Simulation summary

Crystal & Space group & System & Functional & Remark & Result & expt. \\
\hline
ordered As$_2$Se$_{1.5}$S$_{1.5}$ & - & freestanding sheet, -1% uniaxial strain along a shortest lattice vector & GGA-PBE & doubtful & ionization energy 5.60 eV & - \\
Ga4AsSb3 & Amm2 & -1% uniaxial strain along [010] & GGA-PBE & - & volume 28.3 Å³/atom & - \\
Sb$_7$As & R3m & - & GGA-PBE & - & elastic constant C44 25.14 GPa; Poisson's ratio (Hill average) 0.245; longitudinal speed of sound in a polycrystal 3.171 km/s; transverse speed of sound in a polycrystal 1.843 km/s; elastic Debye temperature 193.9 K & - \\
Co & Fm-3m & spins ferromagnetic & GGA-PBE & - & net magnetic moment 1.59 μB/atom & Co (close-packed cubic, Fm-3m): saturation moment per atom = 1.7 μB \\
pyrite-type CdSe$_2$ & - & +2% biaxial strain in the (001) plane, other dimensions held & GGA-PBE & - & hole mass (harmonic mean over directions) 0.430 m_e & - \\
MnO$_2$ & P4$_2$nm & - & GGA-PBE & - & formation energy -1.70 eV/atom & MnO2 (phase not stated): formation enthalpy = -123 kcal/mol (298 K) \\
CdSnO$_2$ & P4/nmm & at 0.5 GPa & PET-OMat-S+D3(BJ) (machine-learned potential) & - & volume 15.8 Å³/atom & - \\
CsAgH$_4$SO$_5$ & Cm & - & GGA-PBE & - & computed smallest direct gap 3.349 eV & - \\
rock-salt ZrC & Fm-3m & - & PBE+SOC & - & density of states within about 0.2 eV of the Fermi level 0.150 states/eV per atom; mean Fermi velocity 5.364 10⁵ m/s & - \\
In2GaAlP4 & Cm & -1% biaxial strain in the (001) plane & r²SCAN & - & lowest optical phonon at the zone centre (negative if imaginary) 58.57 cm⁻¹; mean electronic relative permittivity 8.918; long-wavelength refractive index (mean over directions) 2.986 & - \\
RbGd2CuS4 & Cmcm & - & PBE+U & - & formation energy -1.88 eV/atom & - \\
ordered WS$_{0.75}$Se$_{1.25}$ & P3m1 & +2.25% uniaxial strain along [0001], other dimensions held & rev-vdW-DF2 & - & hole mass (harmonic mean over directions) 0.980 m_e; energy relative to the unstrained cell 1.166 meV/atom; uniaxial stress, positive in tension 0.929 GPa & - \\
SrCaTa$_2$O$_6$ & Imm2 & - & GGA-PBE & - & computed band gap 0.00 eV & - \\
BaTaO$_3$ & Pm$\bar{3}$m & +2% biaxial strain in the (111) plane, other dimensions held & rev-vdW-DF2 & - & computed band gap 0.00 eV & - \\
Fe$_8$Co$_7$Ni & P4/mmm & +1% biaxial strain in the (001) plane, other dimensions held & GGA-PBE & - & density of states within about 0.4 eV of the Fermi level 0.798 states/eV per atom; spin polarisation near the Fermi level -60.74 %; largest spin moment on one atom 2.845 μB; energy relative to the unstrained cell 2.535 meV/atom; mean in-plane stress, positive in tension 3.901 GPa & - \\
Ga$_5$AlN$_6$ & P31m & +4.5% biaxial strain in the (0001) plane & r²SCAN & - & computed smallest direct gap 2.209 eV & - \\
Tl$_2$MoO$_6$ & P$\bar{3}$1m & - & GGA-PBEsol & - & mean electron effective mass 0.39 m_e & - \\
KNbO$_3$ & Pm$\bar{3}$m & - & PBEsol0 & - & computed smallest direct gap 3.938 eV & - \\
HfCr2Pd9 & I4/mmm & - & GGA-PBE & - & net magnetic moment 0.00 μB/atom & - \\
Si$_2$GeO$_6$ & C222 & - & GGA-PBEsol & - & computed smallest direct gap 4.462 eV & - \\
Cd2AlIn3O8 & R-3m & +1.2% biaxial strain in the (0001) plane & GGA-PBE & - & energy relative to the unstrained cell 2.855 meV/atom; mean in-plane stress, positive in tension 2.969 GPa & - \\
ZnSiO3 & Ibam & +0.5% uniaxial strain along [010] & LDA & - & mean electron effective mass 0.45 m_e & - \\
CrFeBr$_6$ & - & freestanding sheet, +0.8% biaxial strain in its plane & GGA-PBE & not the ground state & electron affinity 6.10 eV & - \\
hexagonal CdS & - & - & PET-OMat-S (machine-learned potential) & - & volume 26.2 Å³/atom & volume = 25.12 Å³/atom (diffraction) \\
ordered CdS$_{0.5}$Te$_{0.5}$ & P3m1 & - & r²SCAN & - & lowest optical phonon at the zone centre (negative if imaginary) 32.24 cm⁻¹ & - \\
ZrVMn & Imma & - & GGA-PBE & - & formation energy -0.19 eV/atom & - \\
IrPtSi2 & P21/m & - & LDA & - & volume 14.3 Å³/atom & - \\
CdMg$_3$S$_2$Te$_2$ & Cmm2 & - & GGA-PBEsol & - & computed smallest direct gap 1.361 eV & - \\
PbSi$_3$C$_2$Ge$_2$ & Cmm2 & - & GFN1-xTB (tight binding) & - & lowest optical phonon at the zone centre (negative if imaginary) 39.98 cm⁻¹ & - \\
ScYO3 & Cm & - & r²SCAN+D3(BJ) & doubtful: it includes the strain energy of another functional's geometry & formation energy -3.77 eV/atom & - \\
BAs & - & freestanding sheet & r²SCAN & - & lowest optical phonon at the zone centre (negative if imaginary) 195.1 cm⁻¹ & - \\
baddeleyite-type TiO2 & P21/c & -0.8% biaxial strain in the (001) plane & GGA-PBEsol & - & lattice constant a 4.745 Å; lattice constant b 4.828 Å; lattice constant c 5.030 Å; density 4.670 g/cm³; mean distance to the nearest neighbour 1.903 Å; shortest distance from O to its first shell of neighbours 1.860 Å & unstrained TiO2 (akaogiite, P21/c): density = 4.72 g/cm³ \\